PBEsol gives Fe5CuSe6 [R-3, No. 148] (+0.5% biaxial strain in the (0001) plane) a density of states within about 0.4 eV of the Fermi energy of 0.995 states/eV per atom, a spin polarization P close to the Fermi level of -37.52 % and a maximum atom-resolved spin moment of 2.556 μ_B.
rigid-ion Morse (force field) predicts that CaZnO2 [I41/amd, No. 141] has a volume per atom of 12 Å³ per atom.
LDA predicts that Mg2Zn3O5 [Cm, No. 8] has a lattice parameter a of 10.55 Å, a b-axis lattice constant of 3.201 Å, a unit-cell edge length c of 7.807 Å, a mass density of 4.709 g/cc, an average nearest-neighbor distance ⟨d_NN⟩ of 1.948 Å and a β (conventional cell) of 119.7 deg.
PBEsol gives elemental silicon-II (+4.5% uniaxial strain along [110]) a calculated band-gap energy of 0.0 eV. As measured, unstrained Si (α) has a band gap of 1.1 eV.
PBE predicts that zinc-blende AlAs [F-43m] (-4.5% biaxial strain in the (001) plane, other dimensions held) has an average nearest-neighbor distance ⟨d_NN⟩ of 2.408 Å, a shortest As nearest-neighbour distance of 2.408 Å and a maximum first-shell As–neighbour separation r_max of 2.408 Å.
PBE+D3(BJ) gives Mo4SSe7 [P3m1, No. 156] (-3.6% biaxial strain in the (0001) plane) a calculated minimum direct band gap of 1.241 eV.
SevenNet-l3i5 (machine-learned potential) gives ReMn5Pt2 [P4/mmm] (+3% biaxial strain in the (001) plane) (remark: doubtful: it relaxed to a cell whose proportions differ from the given one's by over 8%) a volume per atom of 14 Å³ per atom.
PBE predicts that Li2TaNbO6 [C2, No. 5] (remark: doubtful) has a harmonic average of the effective mass of holes over crystal directions of 1.432 m_e.
rev-vdW-DF2 gives TiZrSe4 [P-3m1, No. 164] (on the lattice of HfZrSe4) an average nearest-neighbor distance ⟨d_NN⟩ of 2.654 Å and a mean bond length between the Ti site and its 6 nearest neighbours of 2.611 Å.
SevenNet-l3i5 (machine-learned potential) gives Y2AsPS8 [I-4m2, No. 119] a volume per atom of 26 Å³ per atom.
r2SCAN predicts that YCu2In [Fm-3m, No. 225] (on the lattice of ScCu2In) has a density of states within about 0.2 eV of the Fermi energy of 0.292 states/eV per atom and a mean carrier speed at the Fermi energy of 7.329 10⁵ m/s.
r2SCAN predicts that palladium monoselenide [P42/m, No. 84] (-2.4% uniaxial strain along [110]) has a density of states within about 0.4 eV of the Fermi energy of 0.151 states/eV per atom.
SevenNet-0 (machine-learned potential) predicts that TiTaCo2 [Pmm2, No. 25] (remark: without LO-TO splitting) has a highest optical phonon frequency at Γ of 206 cm⁻¹.
optB88-vdW predicts that TiNbCN [R3m, No. 160] has a density of states within about 0.2 eV of the Fermi energy of 0.345 states/eV per atom and a mean carrier speed at the Fermi energy of 6.256 10⁵ m/s.
PBE predicts that a sheet of germanium disulphide (remark: without LO-TO splitting) has a highest optical phonon frequency at Γ of 454 cm⁻¹.
EAM (force field) predicts that hcp zirconium (+3% biaxial strain in the (10-10) plane) (remark: without LO-TO splitting) has a highest optical phonon frequency at Γ of 182 cm⁻¹.
r2SCAN predicts that Mg3ZnO4 [Cm] (remark: doubtful: it includes the strain energy of another functional's geometry) has an enthalpy of formation of -2.6 eV atom⁻¹.
PET-OMat-S (machine-learned potential) gives TiWCN [P3m1, No. 156] (-1% uniaxial strain along [0001]) a volume per atom of 10 Å³ per atom.
PBEsol predicts that ZrCoP [F-43m] has a bulk elastic modulus of 184 GPa.
r2SCAN+rVV10 predicts that MnZnPBr [R3m, No. 160] has a total magnetic moment per atom of 1.2 μB per atom.
LDA gives Li2FeNi3O8 [R-3m] (+2.25% biaxial strain in the (0001) plane) a total magnetic moment per atom of 0.0 μB per atom.
LDA gives InAlSb2 [P3m1, No. 156] a calculated band-gap energy of 0.2 eV.
HSE06@PBE gives Zn4SnGeSi2N8 [P1, No. 1] a calculated band-gap energy of 3.1 eV.
PBEsol gives Ti2NbTa2C5 [R3m, No. 160] (-3% uniaxial strain along [0001], other dimensions held) an average nearest-neighbor distance ⟨d_NN⟩ of 2.165 Å, a shortest Ti nearest-neighbour distance of 2.147 Å and a maximum first-shell Ti–neighbour separation r_max of 2.157 Å.
PBEsol gives BaSrAs [I4/mmm, No. 139] a density of states within about 0.2 eV of the Fermi energy of 0.462 states/eV per atom.
PET-MAD-S 1.6+D3(BJ) (machine-learned potential) predicts that vacancy-ordered double perovskite cesium hexachlorotellurate(IV) (+2% biaxial strain in the (001) plane) has a volume per atom of 32 Å³ per atom. Experimentally, unstrained Cs2TeCl6 (Fm-3m) has a volume of 31.65 Å³/atom (diffraction).
LDA predicts that VMoN2 [P-3m1, No. 164] (remark: doubtful: it includes the strain energy of another functional's geometry) has an enthalpy of formation of -1.2 eV atom⁻¹.
SevenNet-0 (machine-learned potential) gives Ca2NbSnO6 [P4/mmm, No. 123] a volume per atom of 14 Å³ per atom.
PBE predicts that BaSrHf2O6 [P4/mmm] (+6.75% shear strain between [001] and [110]) (remark: doubtful: the result may have an error that comes from the set-up or the analysis) has an electron effective mass of 0.47 m_e.
PBE predicts that CrCo2BSb [Cmcm, No. 63] has a lattice parameter a of 3.065 Å, a b-axis lattice constant of 10.04 Å and a unit-cell edge length c of 8.187 Å.
PBEsol predicts that InGa2AlO6 [Cm] (+1% biaxial strain in the (001) plane) has a maximum first-shell In–neighbour separation r_max of 2.221 Å and an out-of-plane strain ε_⊥ for the (001) orientation of -0.632 %.
mBJ predicts that lanthanum scandium oxide [P3m1, No. 156] (at 16 GPa) (remark: doubtful) has a harmonic average of the effective mass of holes over crystal directions of 1.443 m_e.